Computed values

Compound; Space group; Case; Functional; Remark; Result; experiment
tetragonal YPdAl5; P4/mmm, No. 123; -0.5% [100] uniaxial strain; r2SCAN; -; "c-axis lattice parameter 6.885 Å; ρ 4.317 g/cm^3; average nearest-neighbour interatomic distance 2.673 Å; shortest Y–neighbor distance in the first coordination shell 2.972 Å; longest Y–neighbour distance in the first coordination sphere 3.037 Å; average lateral strain 0.078 %"; -
Pt5CuP; P4/mmm; -1.2% uniaxial strain along [100]; r2SCAN; -; "c-axis lattice parameter 6.953 Å; ρ 17.11 g/cm^3; average nearest-neighbour interatomic distance 2.511 Å; shortest Cu–neighbor distance in the first coordination shell 2.733 Å; longest Cu–neighbour distance in the first coordination sphere 2.802 Å; average lateral strain 0.516 %"; -
hexagonal NaBeAs; P63/mmc, No. 194; -1% equibiaxial strain in (10-10); r2SCAN; -; "c-axis lattice parameter 8.800 Å; ρ 3.227 g/cm^3; average nearest-neighbour interatomic distance 2.493 Å; shortest As–neighbor distance in the first coordination shell 2.190 Å; longest As–neighbour distance in the first coordination sphere 2.203 Å; ε_⊥ (normal to the (10-10) plane) 0.264 %"; "unstrained NaBeAs (Ni2In type, P63/mmc): density 3.16 g/cm³ (directly measured density); unstrained NaBeAs (P63/mmc): a = 3.82, c = 8.948 Å (single crystal, powder and single-crystal diffraction)"
Pt2Si3; P63/mmc; +2% biaxial strain in the (10-10) plane; r2SCAN; -; "c-axis lattice parameter 12.26 Å; ρ 9.727 g/cm^3; average nearest-neighbour interatomic distance 2.471 Å; shortest Pt–neighbor distance in the first coordination shell 2.428 Å; longest Pt–neighbour distance in the first coordination sphere 2.765 Å; ε_⊥ (normal to the (10-10) plane) -2.139 %"; Pt2Si3 (P63/mmc): a = 3.841, c = 11.924 Å (film, X-ray diffraction)
La6FeCoSn2; I4mm; -2% uniaxial strain along [100]; PBEsol; -; "c-axis lattice parameter 10.46 Å; ρ 7.118 g/cm^3; average nearest-neighbour interatomic distance 2.772 Å; shortest Co–neighbor distance in the first coordination shell 2.589 Å; longest Co–neighbour distance in the first coordination sphere 2.627 Å; average lateral strain 0.547 %"; -
tetragonal Pt2Si; I4/mmm, No. 139; +2.4% equibiaxial strain in (100); r2SCAN; -; "c-axis lattice parameter 6.107 Å; ρ 14.72 g/cm^3; average nearest-neighbour interatomic distance 2.460 Å; shortest Si–neighbor distance in the first coordination shell 2.460 Å; longest Si–neighbour distance in the first coordination sphere 2.520 Å; ε_⊥ (normal to the (100) plane) -2.906 %"; "unstrained Pt2Si (I4/mmm): density 16.268 g/cm³ (X-ray); unstrained Pt2Si (tetragonal, I4/mmm): a = 3.933, c = 5.91 Å"
trigonal Ni2PtAl3; P3m1, No. 156; +1% equibiaxial strain in (10-10); r2SCAN; -; "c-axis lattice parameter 12.21 Å; ρ 8.040 g/cm^3; average nearest-neighbour interatomic distance 2.476 Å; shortest Ni–neighbor distance in the first coordination shell 2.423 Å; longest Ni–neighbour distance in the first coordination sphere 2.799 Å; ε_⊥ (normal to the (10-10) plane) -0.943 %"; -
D022 TaPd3; I4/mmm, No. 139; +0.8% [100] uniaxial strain; r2SCAN; -; "c-axis lattice parameter 7.999 Å; ρ 13.59 g/cm^3; average nearest-neighbour interatomic distance 2.764 Å; shortest Ta–neighbor distance in the first coordination shell 2.764 Å; longest Ta–neighbour distance in the first coordination sphere 2.808 Å; average lateral strain -0.306 %"; unstrained TaPd3 (D022, I4/mmm): a = 3.88, c = 7.978 Å
rhombohedral NaCa3Ta4N8; R-3m, No. 166; -1.5% [11-20] uniaxial strain; r2SCAN; -; "c-axis lattice parameter 16.80 Å; ρ 8.556 g/cm^3; average nearest-neighbour interatomic distance 2.215 Å; shortest Na–neighbor distance in the first coordination shell 2.438 Å; longest Na–neighbour distance in the first coordination sphere 2.451 Å; average lateral strain 0.298 %"; -
rhombohedral NaZn4As3; R-3m, No. 166; +1.6% [11-20] uniaxial strain; HSE06; -; "c-axis lattice parameter 32.84 Å; ρ 5.097 g/cm^3; average nearest-neighbour interatomic distance 2.554 Å; shortest Zn–neighbor distance in the first coordination shell 2.452 Å; longest Zn–neighbour distance in the first coordination sphere 2.647 Å; average lateral strain -0.399 %"; unstrained NaZn4As3 (R-3m): a = 4.169, c = 32.86 Å (200 K, diffraction)
trigonal Cd3SeTe2; P-3m1, No. 164; -; r2SCAN+rVV10; doubtful: two programs disagree under rev-vdW-DF2; c-axis lattice parameter 10.33 Å; -
Na2HgMnCl6; R3; -; PBEsol; doubtful; c-axis lattice parameter 17.70 Å; -